DFT results

Compound, Space group, Case, expt., Theory, Result
V, Pm-3n, "(001) surface, 4.1 Å film", "V (bcc, Im-3m): mean surface energy = 2.5 J/m²", CHGNet 0.3.0 (machine-learned potential), surface energy σ 2.3 J/m²
TiMo6(010) surface, "Fmmm, No. 69", 11.1-Å-thick slab, -, N12, electronic density of states near the Fermi level (within about 0.2 eV) 0.902 states/eV per atom
CaMgCu, P4/nmm, "Au substituting for Cu, 12.5% Au", -, PBEsol+D3(BJ), electronic density of states near the Fermi level (within about 0.4 eV) 0.583 states/eV per atom
LiCrBr4, "P2/m, No. 10", "2D slab, number of layers: 2", -, vdW-DF-C09, ionisation energy 6.0 eV
VWPd4, P4/mmm, "(101) surface, 10.6 Å film", -, N12, electronic density of states near the Fermi level (within about 0.2 eV) 1.000 states/eV per atom; near-EF spin polarization -1.33 %; largest atomic spin magnetic moment 0.693 Bohr magnetons
TiWMo2Co12, "P-6m2, No. 187", -, -, HISS, electronic density of states near the Fermi level (within about 0.4 eV) 0.343 states/eV per atom
MgCuIn4, "I4/mcm, No. 140", "Cu_In^{0}, 24-site supercell", -, GGA-PBEsol, electronic density of states near the Fermi level (within about 0.4 eV) 0.354 states/eV per atom
CaTl2Br4, "C2/m, No. 12", -, -, LDA, conduction-band effective mass 0.53 m₀
VIr8, "I4/mmm, No. 139", -, -, r²SCAN, unit cell dimension a 8.127 Å; lattice parameter c 3.826 Å
GaBAs2, P3m1, "neutral As vacancy (next to 1 B and 3 Ga), 36-atom cell, from the pure elements", -, SevenNet-l3i5 (machine-learned potential), energy of formation 0.5 eV
Gd2Si2O7, P21/c, "(010) surface, 5.5 Å film", -, HSE06, E_vac − E_CBM 1.8 eV
Ru5Rh(10-10) surface, "R32, No. 155", 6.7-Å-thick slab, -, r²SCAN, calculated band gap 0.0 eV
InAl7P2As6, "Pm, No. 6", "Ga_Al (site 6 of 7), site fraction 1/14", -, DSH, calculated width of the largest electronic gap close to EF 2.229 eV; calculated energy of the lowest unoccupied state relative to the highest occupied state 2.229 eV
NbNi2Al5(100) surface, "I4/mmm, No. 139", 7.9-Å-thick slab, -, EV93, electronic density of states near the Fermi level (within about 0.2 eV) 0.362 states/eV per atom
CoPdNi2, Cm, "neutral Ni-on-Co antisite, 36-atom cell, from the pure elements", -, GGA-PBEsol, energy of formation 0.1 eV
Rb2AgBr3Cl, Amm2, "Se substituting for Cl, 12.5% Se", -, r²SCAN, electronic density of states near the Fermi level (within about 0.4 eV) 0.287 states/eV per atom
MnIr5(010) surface, "Cmmm, No. 65", 11.4-Å-thick slab, -, GGA-PBEsol, surface energy σ 3.2 J/m²
B2 CoFe, Pm-3m, "Ir substituting for Co, 1 in 16", -, r2SCAN+rVV10, electronic density of states near the Fermi level (within about 0.4 eV) 0.464 states/eV per atom; near-EF spin polarization -43.11 %; net μ_spin per cell 76.57 Bohr magnetons; largest atomic spin magnetic moment 3.126 Bohr magnetons
dihafnium nitride(010) surface, "Pnnm, No. 58", 5.4-Å-thick slab, -, GGA-PBEsol, surface energy σ 2.7 J/m²
ZrNb2Al, "P4/mmm, No. 123", "Va_Zr^{0}, 32-atom supercell, elemental reference states", -, PET-OMat-S (machine-learned potential), energy of formation 3.0 eV
ordered Hf0.5Ti0.5S2, "Imma, No. 74", -, -, GGA-PBEsol, cell volume per atom 20 Å³ per atom
zircon-type scandium orthovanadate, "I4_1/amd, No. 141", "W_Sc, site fraction 1/6", "undoped ScVO4 (I41/amd): optical gap = 3.49 eV (77 K, lowest band of the luminescence excitation spectrum)", r2SCANh, calculated width of the largest electronic gap close to EF 2.346 eV; calculated energy of the lowest unoccupied state relative to the highest occupied state 0.969 eV; net μ_spin per cell 3 Bohr magnetons; largest atomic spin magnetic moment 0.933 Bohr magnetons
Hg3ZnSTe3, "R3m, No. 160", "Li_Zn, site fraction 1/4", -, r²SCAN, unit cell dimension a 8.876 Å; lattice parameter c 10.94 Å; mean distance between the dopant and the closest atom 2.373 Å; relative change in mean atomic volume -0.193 %
Sc6In2N(111) surface, "Fm-3m, No. 225", 5.1-Å-thick slab, -, PET-MAD-S 1.6 (machine-learned potential), surface energy σ 1.3 J/m²